Rh₆NiPt (Cmmm) | DFT (r2SCAN) | calculated electronic band gap 0.0 eV
Zr₄NbZn₃ (P4/mmm) | DFT (r2SCAN) | density of states within about 0.4 eV of the Fermi energy 0.835 states/eV per atom | G_Hill 38.07 GPa | E_VRH 102.6 GPa | elastic stiffness coefficient c11 139.2 GPa | elastic stiffness coefficient c12 114.6 GPa | elastic stiffness coefficient c13 92.84 GPa
Ba₂PdCuN (P4/mmm), As at the N position (As(N)), 1/6 substitution | sX-LDA | density of states within about 0.4 eV of the Fermi energy 0.181 states/eV per atom
Rb₂InBiBrCl₅ (P1) | DFT-PBEsol | V/N 35 Å3/atom
MoN (P63/mmc) | DFT (r2SCAN) | a 2.846 Å | length of lattice vector c 11.39 Å
TiNiAg (I4mm) | DFT-PBEsol | elastic stiffness coefficient c13 116.0 GPa | elastic stiffness coefficient c33 216.4 GPa | elastic stiffness coefficient c44 79.10 GPa | Poisson's ratio from the Hill-averaged bulk and shear moduli 0.334
PbMn₂Br₆, Cl at the Br position (Cl(Br)) (next to 3 Mn) in a sheet, 1/18 substitution | hybrid DFT (HSE06) | ionization potential (IP) 7.5 eV
B2 IrAl (Pm-3m), vanadium at the Ir position, 1/16 substitution | DFT-PBEsol | substitutional energy 1.4 eV
Zr₂PS₂ (R-3m), Se at the S position (Se(S)), 1/14 substitution | r²SCAN+SOC | density of states within about 0.4 eV of the Fermi energy 0.331 states/eV per atom
V2W (P63/mmc), (10-10) surface, 4.2 Å film | PBEsol+DMFT | largest persistent d-electron local moment in the paramagnet 0.513 μ_B | largest instantaneous d-electron local moment 2.035 μ_B | effective mass enhancement 1.343
MnRuIrGe(110) slab (F-43m), film thickness 6.3 Å | r²SCAN+rVV10 | work function Φ 4.7 eV
NiCu₂Si (I-4m2), neutral Cu-site vacancy (V(Cu)) (site 2 of 2), 32-atom cell, chemical potentials of the pure elements | r²SCAN-L (remark: doubtful: it includes the strain energy of another functional's geometry) | E_f 0.3 eV
KNaGe2As2, (11-20) film, about 8 Å thick, with Ag for the outermost Na | HSE12s (remark: doubtful: the cells may differ in a second way, such as a distortion that only some of them made, so their differences needn't come from the stated change) | calculated electronic band gap 0.9 eV
Ta2Ru3 (I4/mmm), neutral Ru vacancy (next to 6 Ru and 8 Ta), 25-atom cell, Ru-rich | DFT-PBEsol | E_f 1.8 eV
ZrMnPt₂(100) slab (I4/mmm), film thickness 6.0 Å | DFT (LDA) | work function Φ 4.1 eV
CrCuAl₂ (P4/mmm), neutral Cu on the Al site (Cu(Al)), cell size N_atoms = 32 | PBEsol+DMFT | largest persistent d-electron local moment in the paramagnet 2.089 μ_B | largest instantaneous d-electron local moment 2.760 μ_B
HfTiSi (P-62m), (10-10) surface, 6.0 Å film | hybrid DFT (HSE06) (remark: doubtful: it includes the strain energy of another functional's geometry) | surface energy per unit area 2.7 J/m²
ordered Sn₀.₅Si₁.₅GeC (Fmm2), neutral native Si interstitial (Siᵢ), cell size N_atoms = 32 | hybrid DFT (HSE06) (remark: doubtful: the cells may differ in a second way, such as a distortion that only some of them made, so their differences needn't come from the stated change) | density of states within about 0.4 eV of the Fermi energy 0.141 states/eV per atom
KRb₂Tl₃I₆ (C2/m) | WC | reciprocal of the direction-averaged inverse hole effective mass 1.222 mₑ
CoCu₅Al (I4mm) | SevenNet-0 (machine-learned potential) | incompressibility 155 GPa
nadorite (PbSbO₂Cl) | MACE-MPA-0 (machine-learned potential) | V/N 20 Å3/atom [measured: volume 18.69 Å³/atom (diffraction)]
V₄CrFe₃ (P4/mmm), neutral Fe-site vacancy (v(Fe)) (8-fold site), cell size N_atoms = 32 | PBEsol+DMFT | largest persistent d-electron local moment in the paramagnet 0.604 μ_B | largest instantaneous d-electron local moment 1.889 μ_B
Ge₇Si₄C (Cm), neutral Ge-site vacancy (V(Ge)) (site 2 of 7), 36-atom cell, chemical potentials of the pure elements | DFT (r2SCAN) | E_f 2.1 eV
CdZn₂S₃ (Imm2), In at the Cd position (In(Cd)), 1/5 substitution | hybrid DFT (HSE06) | substitutional energy 1.6 eV
Ti₇Co₆ (R-3m) | HISS | calculated electronic band gap 0.0 eV
Ca₃Cu₂Al₇(100) slab (C2/m), film thickness 4.5 Å | DFT-PBEsol | work function Φ 3.8 eV
Mg₁₆PSe₁₅ (Imm2) | DFT-PBEsol | calculated largest energy gap near the Fermi level 1.826 eV | calculated electronic gap between occupied and empty levels 0.363 eV
Y₂Zn₅Si (P2₁/m), Cu at the Zn position (Cu(Zn)) (3-fold site), 1/20 substitution | hybrid DFT (HSE06) | substitutional energy 0.2 eV
Mg₂SiO₄ (dimagnesium silicate) (P-3m1), Ga at the Si position (Ga(Si)), 1/6 substitution | DFT (r2SCAN) | a 5.941 Å | length of lattice vector c 4.829 Å | mean dopant–neighbour distance over the 4 closest atoms 1.848 Å | ΔV_atom/V_atom 1.158 %
HfTiNbN₃ (P3m1), C at the N position (C(N)) (next to 3 Hf and 3 Nb), 1/27 substitution | hybrid DFT (HSE06) (remark: doubtful: the result may have an error that comes from the set-up or the analysis) | density of states within about 0.4 eV of the Fermi energy 0.279 states/eV per atom
TaVO₅ (Pmc2₁), neutral Ta-site vacancy (v(Ta)), cell size N_atoms = 28 | DFT-PBEsol | total magnetization of the cell 5 μ_B | largest local magnetic moment (spin contribution) 1.028 μ_B
Ba₃Ti₂S₇ (I4/mmm), neutral Ba-site vacancy (V(Ba)) (12-fold site), 24-atom cell, chemical potentials of the pure elements | vdW-DF3-opt2 (remark: doubtful: it includes the strain energy of another functional's geometry) | E_f 7.1 eV